{"formula": "Ni3TeO6", "sg": "R3", "xc": "revPBE", "calculated least direct gap [eV]": 0.56, "measured": "optical gap 2.6 eV (roughly, the onset of strong interband transitions, at 4.2 and 300 K, from optical transmittance, on a single crystal)"}
{"formula": "hedenbergite (CaFeSi2O6)", "xc": "PBEsol, Reuss's bound at 300 K, on the crystal relaxed again in that", "bulk modulus [GPa]": 106, "measured": "bulk modulus 118 GPa (single crystal, single-crystal X-ray P-V data to 9.97 GPa)"}
{"formula": "tetragonal Mn2Sb", "sg": "P4/nmm", "xc": "vdW-DF2", "lattice constant a [Å]": 4.059, "lattice constant c [Å]": 6.724, "measured": "a = 4.1 Å"}
{"formula": "Ba5Ta4O15", "sg": "P-3m1", "case": "on the r2SCAN+rVV10 structure", "xc": "r2SCAN meta-GGA", "remark": "of the electrons alone, at long wavelengths", "refractive index": 2.10, "birefringence": 0.110}
{"formula": "beta-GaS", "sg": "P63/mmc", "case": "on the r2SCAN+rVV10 structure", "xc": "CAM-B3LYP", "calculated band gap [eV]": 5.07, "measured": "band gap 2.58 eV (2H beta layered hexagonal, 300 K, optical absorption)"}
{"formula": "lawrencite (FeCl2)", "sg": "R-3m", "xc": "r2SCAN+D4", "formation energy [eV per atom]": -1.15, "measured": "formation enthalpy -342 kJ/mol (298 K)"}
{"formula": "monoclinic V6O13", "sg": "C2/m", "xc": "r2SCAN meta-GGA", "formation energy [eV per atom]": -2.59, "measured": "formation enthalpy -4456 kJ/mol, or -2.4307 eV/atom (298 K)"}
{"formula": "alpha-WB", "xc": "r2SCAN+D3", "formation energy [eV per atom]": -0.41, "measured": "formation enthalpy -66.1 kJ/mol (tetragonal, 298 K)"}
{"formula": "wolframite-type MgMoO4", "sg": "P2/c", "xc": "PBE0", "formation energy [eV per atom]": -2.29, "measured": "MgMoO4 (C2/m): formation enthalpy -1401.2 kJ/mol (298 K)"}
{"formula": "orthorhombic Cr3B4", "sg": "Immm", "xc": "r2SCAN meta-GGA", "spin moment of Cr [μB]": 1.48}
{"formula": "orthorhombic CsYCdSe3", "sg": "Cmcm", "xc": "HSEsol", "calculated least direct gap [eV]": 3.07, "measured": "optical gap 2.54 eV (for light along the 11.1 Å axis, at an unstated temperature, by optical absorption, on a single crystal)"}
{"formula": "trigonal Ba3Bi2TeO9", "sg": "P-3c1", "xc": "BEEF-vdW", "formation energy [eV per atom]": -1.97}
{"formula": "tetragonal Nd4InSbS9", "sg": "P4_32_12", "xc": "DFT (PBE)", "lattice constant a [Å]": 10.244, "lattice constant c [Å]": 28.108, "measured": "a = 10.072, c = 27.829 Å (293 K, diffraction)"}
{"formula": "cubic perovskite KMnF3", "sg": "Pm-3m", "xc": "r2SCAN+U", "volume [Å³ per atom]": 14.8, "measured": "volume 14.70 Å³/atom (298 K, diffraction)"}
{"formula": "orthorhombic VAu2", "sg": "Cmcm", "xc": "AM05", "spin moment of V [μB]": 1.60}
{"formula": "chalcopyrite ZnSnAs2", "sg": "I-42d", "case": "on the r2SCAN+rVV10 structure", "xc": "r2SCAN+rVV10 with independent particles and G0W0's gap", "electronic permittivity": 12.7, "measured": "electronic permittivity 13 (in the basal plane)"}